DFT results

DFT (PBEsol) predicts that LiH in R3m has a theoretical Eg of 2.99 eV. Measurements on GaTe (monoclinic layered, C2/m) find a highest zone-centre phonon of 280 cm⁻¹ (300 K, Raman spectroscopy). optPBE-vdW gives rock salt gallium(II) telluride in Fm-3m (remark: without LO-TO splitting) a highest-frequency Γ mode without LO–TO splitting of 67 cm^-1. DFT (PBEsol) gives Ba2Ag in I4/mcm a ΔHf of -0.13 eV per atom. DFT (r2SCAN) gives Ga4N3P in Pm a minimum optical phonon frequency ω_min at the Γ point (imaginary modes negative) of 100.3 cm^-1.